At the HSE06@PBE level, TaIrO₄ (P2₁/c) (at a pressure of 10 GPa) shows a theoretical smallest direct gap of 2.052 eV.

According to r²SCAN, rutile-type palladium(II) fluoride (P4₂/mnm) has a density of states within about 0.2 eV of the Fermi level of 0.836 states/eV per atom.

According to rSCAN, CsCl-type rhodium aluminide (at a pressure of 3 GPa) has a density of states within about 0.2 eV of the Fermi level of 0.249 states/eV per atom and a mean Fermi velocity of 6.115 10⁵ m/s.

According to PET-OMAD-S (machine-learned potential), In₂AlAs₃ (I-4m2) has a lowest optical phonon at the zone centre (negative if imaginary) of 49.77 cm⁻¹.

At the PET-OMat-S (machine-learned potential) level, Hf5N5O2 (C2/m) (+1.6% biaxial strain in the (001) plane, other dimensions held) shows an energy relative to the unstrained cell of 11.40 meV/atom and a mean in-plane stress, positive in tension of 9.445 GPa.

According to PBEsol, cubic perovskite lead zirconate (at a pressure of 4 GPa) has a lowest optical phonon at the zone centre (negative if imaginary) of -136.2 cm⁻¹.

According to RPBE, Fe₂PtCo (Pmmm) (remark: doubtful: it relaxed to a cell whose proportions differ from the given one's by over 8%) has a net magnetic moment of 2.01 μB/atom.

At the PBEsol level, Cu₂TiWO₆ (R-3) (constrained to the Cu₂ZrWO₆ lattice) (remark: doubtful: the gap is so narrow that the bands may be crossed or inverted) shows a theoretical band gap of 0.12 eV.

According to HSE06@PBE, LaBi5Al2O12 (Cm) has a theoretical smallest direct gap of 3.901 eV.

According to PBE, ferric oxide (Fe₂O₃) (R-3c) (+2% axial strain in the [11-20] direction) has a net magnetic moment of 0.40 μB/atom. In experiments on unstrained Fe2O3 (α (hematite), R-3c), the saturation moment per atom is 0.002 μB (in a saturating field, along perpendicular to [111], weak ferromagnetic moment of canted antiferromagnet).

At the PBE+D3(BJ) level, Cd₃Ga₂SnO₈ (Cm) (+1.2% biaxial strain parallel to (001)) shows a mean electron effective mass of 0.16 m_e.

According to r2SCAN+D3(BJ), LiAuSb (F-43m) has a density of states within about 0.4 eV of the Fermi level of 0.405 states/eV per atom.

According to SevenNet-0 (machine-learned potential), NbZr4N5 (Immm) has a formation energy of -1.56 eV/atom.

At the PBE+U level, Ag₂MnCrF₇ (Imma) shows a volume of 14.6 Å³/atom.

At the EAM (force field) level, Fe₂CoNi₅ (P4/mmm) (remark: without LO-TO splitting) shows a highest zone-center phonon frequency of 311 cm-1.

According to PBE, Ca2SeSO6 (Pmn21) has a volume of 14.6 Å³/atom.

At the PBE+D3(BJ) level, HfZrS₄ (P-3m1) (-1.5% axial strain in the [1-100] direction) shows a mean electron effective mass of 0.56 m_e.

According to PBE+U, MnBPO₅ (P3₁21) has a lattice constant a of 6.423 Å and a lattice constant c of 6.886 Å.

According to vdW-DF2, chromium(II,III) fluoride (Cr₂F₅) (C2/c) (magnetic ordering: ferromagnetic) has a volume of 13.2 Å³/atom. In the lab, Cr2F5 (C2/c) shows a volume of 12.85 Å³/atom (diffraction).

At the PBEsol level, Mn3Fe4Co (C2/m) (-1% uniaxial strain along [100]) shows a theoretical band gap of 0.00 eV.

According to GFN1-xTB (tight binding), Pb₄SSeTe₂ (Fmmm) has a bulk modulus of 99 GPa.

According to LDA, strontium hydride bromide (SrHBr) (P4/nmm) has a mean electronic relative permittivity of 4.122, a long-wavelength refractive index (mean over directions) of 2.030 and a birefringence (extraordinary less ordinary index) of 0.015.

At the r²SCAN level, Co₃Fe (Pm-3m) (constrained to the Pt₃Fe lattice) shows a density of states within about 0.2 eV of the Fermi level of 0.926 states/eV per atom, a mean Fermi velocity of 3.353 10⁵ m/s, a spin polarisation near the Fermi level of -62.04 % and a largest spin moment on one atom of 3.256 μB.

At the CHGNet 0.3.0 (machine-learned potential) level, Bi2RuAlO6 (P4/mmm) (remark: without LO-TO splitting) shows a highest zone-center phonon frequency of 761 cm-1.

According to AM05, SiO2 (C2/c) has a volume of 15.8 Å³/atom. Measurements on it find a volume of 17.22 Å³/atom (diffraction).

According to PBEsol, ScCdInO₄ (R3m) (-1% biaxial strain parallel to (11-20)) has an energy relative to the unstrained cell of 1.504 meV/atom and a mean in-plane stress, positive in tension of -1.612 GPa.

According to HSE06@PBE, MgCdS2 (R-3m) (-2.4% uniaxial strain along [11-20], other dimensions held) has a theoretical smallest direct gap of 2.580 eV.

At the GFN1-xTB (tight binding) level, TiNbS₄ (P-6m2) shows a density of states within about 0.2 eV of the Fermi level of 1.167 states/eV per atom.

At the SCC-DFTB (tight binding) level, fcc silver (at a pressure of 6 GPa) shows a density of states within about 0.2 eV of the Fermi level of 0.322 states/eV per atom and a mean Fermi velocity of 11.98 10⁵ m/s.

According to PET-OMat-S (machine-learned potential), Zn6S2Se3Te (Cm) (-1.2% uniaxial strain along [010]) has a volume of 23.2 Å³/atom.

According to LDA, NiBrCl (Cc) has a formation energy of -0.63 eV/atom.

According to SevenNet-l3i5 (machine-learned potential), Hg₂PI (R3m) (remark: doubtful: it relaxed to a cell whose proportions differ from the given one's by over 8%; without LO-TO splitting) has a highest zone-center phonon frequency of 274 cm-1.